DFT results

Within DFT-PBEsol, the (010) Fe4ZnGa surface in C2/m, No. 12 (6.0 Å film) is found to have a surface energy γ of 2.30 J m⁻².
Si substituting for Bi in Li2AgBiCl6 in R3 (1 in 4) was studied in DFT-r2SCAN, where its lattice constant a equals 6.617 Å, its lattice constant c equals 18.00 Å, its average of the 6 shortest interatomic distances from the doping site equals 2.435 Å and its relative change in volume per atom equals -1.999 %.
Within N12, an isolated sheet of ordered GaTe0.5S0.5 is found to have an electron affinity of 3.90 eV.
Within DFT-HSE06, a neutral H interstitial in Y2PdGa7 in P4mm (30-atom cell, from the pure elements) (remark: doubtful: it includes the strain energy of another functional's geometry) is found to have a ΔEf of 0.79 eV.
A (111) film of Mn3Sb (about 9 Å thick) was studied in DFT-HSE06, where its net magnetization equals 2.83 μ_B/atom.
CuGaTi2O6 in R3 was studied in LAK, where its calculated max. energy gap near EF equals 1.104 eV and its calculated E_gap (HOMO-LUMO) equals 1.104 eV.
Mn4Al4Si3Ge in I4mm, No. 107 was studied in DFT-r2SCAN, where its net magnetization equals 0.62 μ_B/atom.
Within DFT-HSE06, the point defect Se(Te) (8-fold site) in SrTe2 in Pnma, No. 62 (6.25% Se) is found to have a calculated max. energy gap near EF of 0.849 eV and a calculated E_gap (HOMO-LUMO) of 0.849 eV.
HfZr2N in R-3m was studied in DFT-HSE06, where its DOS within ~0.4 eV of EF equals 0.687 states/eV per atom.
the (11-20) lead hafnate surface in R-3, No. 148 (5.6 Å film) was studied in HSE12s, where its calculated direct gap Eg,dir equals 4.087 eV. In the lab, bulk PbHfO3 (perovskite, Pbam) shows a band gap of 3.4 eV (optical measurement).
Within DFT-PBEsol, Hf2Ti2Ni4Si3Ge in Cm, No. 8 is found to have a formation energy of -0.81 eV atom⁻¹.
Within DFT-r2SCAN, the point defect V(Si)× in Hf3Cu4Si2 in P-62m, No. 189 (27-atom cell) is found to have a DOS within ~0.4 eV of EF of 0.438 states/eV per atom.